{"formula": "Ta2NbCN2", "sg": "Pm", "xc": "LDA", "D(E) averaged from about 0.2 eV below to about 0.2 eV above EF [states/eV per atom]": 0.226}
{"formula": "chalcopyrite-type NaPN2", "xc": "PBEsol", "atomic volume [Å^3/atom]": 10.8, "measured": "volume 10.78 Å³/atom (diffraction)"}
{"formula": "CdZnSc4O8", "sg": "No. 216", "xc": "SevenNet-0 (machine-learned potential)", "compression modulus [GPa]": 139}
{"formula": "YSc2InN4", "sg": "No. 166", "case": "uniaxial strain ε = -1.2% along [0001]", "xc": "PBEsol", "a-axis lattice constant [Å]": 3.287, "c [Å]": 31.33, "mass per unit volume [g cm⁻³]": 5.941, "nearest-neighbor distance averaged over all atoms [Å]": 2.279, "min. Y–1NN distance [Å]": 2.367, "longest Y bond length in the first coordination shell [Å]": 2.367}
{"formula": "Pb2CdSe3", "sg": "No. 164", "xc": "PBE", "mass per unit volume [g cm⁻³]": 7.606, "nearest-neighbor distance averaged over all atoms [Å]": 2.996, "a-axis lattice constant [Å]": 4.289, "c [Å]": 10.47, "mean bond length between the Se site and its 6 nearest neighbours [Å]": 3.032}
{"formula": "NiPdSi2", "sg": "No. 4", "case": "+1.5% (100) biaxial strain", "xc": "r2SCAN", "D(E) averaged from about 0.2 eV below to about 0.2 eV above EF [states/eV per atom]": 0.245, "strain energy per atom [meV per atom]": 2.643, "mean in-plane stress (negative in compression) [GPa]": 2.153}
{"formula": "NbAs", "sg": "I41md", "case": "+3% uniaxial strain along [100]", "xc": "PBE", "strain energy per atom [meV per atom]": 8.056, "uniaxial normal stress (compression negative) [GPa]": 4.892}
{"formula": "In2GaAs3", "sg": "No. 119", "case": "+1.5% (001) biaxial strain", "xc": "PBE+D3", "strain energy per atom [meV per atom]": 2.903, "mean in-plane stress (negative in compression) [GPa]": 1.103}